Computed values

In6Ga12As17Te in No. 160 was studied in HSE06 hybrid DFT, where its calculated largest gap near E_F equals 0.617 eV and its calculated ε(lowest unoccupied) − ε(highest occupied) equals 0.000 eV. Neutral H in an interstitial position (H_i) in barium hexafluoroplumbate(IV) (BaPbF6) in No. 166 (24-atom simulation cell) was studied in HISS (remark: doubtful), where its calculated largest gap near E_F equals 2.967 eV. Experiment gives undoped Mg2SiO4 (forsterite, Pnma) a band gap of 8.7 eV (300 K, normal-incidence specular reflectance). Within GGA-PBEsol, Mg-site Mo (Mo_Mg) (site 2 of 3) in wadsleyite (dimagnesium silicate) (1 out of 16) is found to have a calculated largest gap near E_F of 3.227 eV and a calculated ε(lowest unoccupied) − ε(highest occupied) of 0.513 eV. Sn substituting for As (6-fold site) in Sr2CdAs2 in Cmc21 (1 in 12) was studied in PBE0 (remark: doubtful), where its calculated largest gap near E_F equals 0.958 eV. As measured, AgInS2 (I-42d) has a band gap of 1.9 eV (chalcopyrite, direct, at unspecified low temperature, electroreflectance). Within optB88-vdW, chalcopyrite silver indium disulfide in No. 122 is found to have a calculated largest gap near E_F of 0.344 eV and a calculated ε(lowest unoccupied) − ε(highest occupied) of 0.344 eV. When undoped Bi2Se2Te (alloy, R-3m) is measured, the band gap is 0.25 eV (ARPES at 10-80 K). Within DFT-LDA, Cl substituting for Se in skippenite (Bi2Se2Te) in R-3m (1 in 14) is found to have a calculated largest gap near E_F of 0.505 eV and a calculated ε(lowest unoccupied) − ε(highest occupied) of 0.000 eV. Experiment gives TiO2 (I41/amd) a band gap of 3.25 eV (anatase). anatase (titanium(IV) oxide) was studied in HSE03, where its calculated largest gap near E_F equals 3.367 eV and its calculated ε(lowest unoccupied) − ε(highest occupied) equals 3.367 eV. Within TASK, a neutral Zn antisite on the Cd site (Zn_Cd) (site 1 of 2) in Mg3Cd2Zn3O8 in No. 156 (64-atom simulation cell) is found to have a calculated largest gap near E_F of 1.947 eV and a calculated ε(lowest unoccupied) − ε(highest occupied) of 1.947 eV.